{"compound": "chalcopyrite silver aluminium telluride", "method": "B3LYP", "atomic volume [Å³/atom]": 32, "measured": "volume 29.31 Å³/atom (diffraction)"}